Computed values

MoTe4W, 2D form, +3% uniaxial strain along a shortest lattice vector by PW91 (remark: doubtful: the k-points may have missed a band edge, or a crossing of bands) => calculated band gap 1.0 eV
NaBiS2 [R-3m], +0.75% biaxial strain in the (0001) plane by DFT-PBEsol => energy relative to the unstrained cell 0.664 meV/atom, mean in-plane stress, positive in tension 0.700 GPa
orthorhombic Al2As2GaP [Imm2] by DFT-PBEsol => volume 22 Å³/atom
FeAs [F-43m] by PET-OMat-S (machine-learned potential) => energy of formation 0.3 eV/atom; vs experiment: FeAs (westerveldite, Pnma): formation enthalpy -43.51 kJ/mol (298.15 K)
tetragonal CoGa2Mn [I4/mmm], -2.25% uniaxial strain along [001] by DFT-PBEsol => lattice constant a 3.910 Å, lattice constant c 6.457 Å, density 8.520 g/cm³, mean distance to the nearest neighbour 2.535 Å, shortest distance from Co to its first shell of neighbours 2.535 Å, longest distance from Co to its first shell of neighbours 2.765 Å
hexagonal GePdTi [P-62m], -1% uniaxial strain along [11-20] by AM05 => density of states within about 0.2 eV of the Fermi level 0.497 states/eV per atom
Li2AgAs [Cmcm] by MACE-MPA-0 (machine-learned potential) => volume 18 Å³/atom
rock-salt KBr [Fm-3m] by DFT (LDA) => hole mass (harmonic mean over directions) 1.070 m_e
NaZnP [P63mc] by DFT-PBEsol => hole mass (harmonic mean over directions) 0.208 m_e, shear modulus (Hill average) 17.97 GPa, Young's modulus (Hill average) 47.14 GPa, elastic constant C11 129.6 GPa, elastic constant C12 40.58 GPa
trigonal HgMg5Te6 [P3m1] by DFT-PBE (remark: doubtful) => calculated band gap 0.8 eV
tetragonal CoPtSi2W8 [P422] by DFT-PBEsol => energy of formation -0.1 eV/atom
Fe8Co7Ni [P4/mmm], -1% biaxial strain in the (001) plane by EAM (force field) => volume 11 Å³/atom
LiBaAs [P-6m2], -1.2% biaxial strain in the (0001) plane by DFT-PBE => strain normal to the (0001) plane 0.379 %
Bi2InSbTe6, 2D form by DFT-PBEsol (remark: doubtful) => ionization energy 5.1 eV
hexagonal Hf7N8Zr [P-6m2] by DFT-PBEsol => lattice constant a 3.125 Å, lattice constant c 21.55 Å, density 13.23 g/cm³, mean distance to the nearest neighbour 2.247 Å, shortest distance from N to its first shell of neighbours 2.240 Å, longest distance from N to its first shell of neighbours 2.273 Å
trigonal As2Ga3P [P3m1] by DFT-PBE => elastic constant C13 30.47 GPa, elastic constant C33 142.2 GPa, elastic constant C44 39.07 GPa, Poisson's ratio (Hill average) 0.232, Vickers hardness (empirical estimate) 6.632 GPa, longitudinal speed of sound in a polycrystal 5.147 km/s
tetragonal RuTa2W [P4/mmm], -3% uniaxial strain along [110] by DFT-PBEsol => lowest optical phonon at the zone centre (negative if imaginary) 91.09 cm⁻¹
Cd3BiNAs2 [P-6m2], at 4.5 GPa by DFT-r2SCAN => change in volume -6.417 %
HfSiC2 [Cm] by DFT (LDA) => hole mass (harmonic mean over directions) 0.769 m_e
Ga5AlAs6 [R3], +3.6% biaxial strain in the (0001) plane by DFT-PBEsol => volume 24 Å³/atom
rhombohedral Al2GaInO6 [R3], at 6 GPa by BLYP+D3 (remark: doubtful) => hole mass (harmonic mean over directions) 2.056 m_e
trigonal As2GaN4Sb5 [P31m], on the lattice of In5GaN4As2 by DFT-PBEsol => mean distance to the nearest neighbour 2.189 Å, mean distance from the Sb site to its first shell of neighbours 2.316 Å
Ni [Fm-3m] by WC => net moment 0.7 μB/atom; vs experiment: saturation moment per atom 0.606 μB (extrapolated to 0 K)
orthorhombic HfN4Nb3 [Imm2], +2% biaxial strain in the (100) plane by DFT-PBE => density of states within about 0.2 eV of the Fermi level 0.359 states/eV per atom, energy relative to the unstrained cell 16.57 meV/atom, mean in-plane stress, positive in tension 11.67 GPa
hexagonal hafnium mononitride (HfN) [P63/mmc], +2.4% uniaxial strain along [0001] by DFT-PBEsol => mean transverse strain -0.477 %
cubic F6LiMnNa2 [Fm-3m] by PET-OMat-S (machine-learned potential) => volume 12 Å³/atom
monoclinic CdMnTe2 [Pm] by PBE0 => largest spin moment on one atom 4.473 μB
cubic AlCoNi [F-43m], -2.25% biaxial strain in the (001) plane by vdW-DF-C09 => net moment 0.3 μB/atom
Sr3CdNb2O9 [P-3m1] by DFT (LDA) => calculated band gap 2.8 eV
monoclinic CoGe4Ni2Pd [Pm] by DFT (LDA) => energy of formation -0.4 eV/atom
hexagonal germania (GeO2) [P63/mmc] by rigid-ion Morse (force field) => volume 21 Å³/atom; vs experiment: GeO2 (P42/mnm): volume 9.22 Å³/atom (diffraction)
SiC [R-3m] by DFT-PBE (remark: without LO-TO splitting) => top optical phonon 876 cm-1; vs experiment: SiC (3-layer polytype, F-43m): highest zone-centre phonon 795 cm⁻¹ (Raman)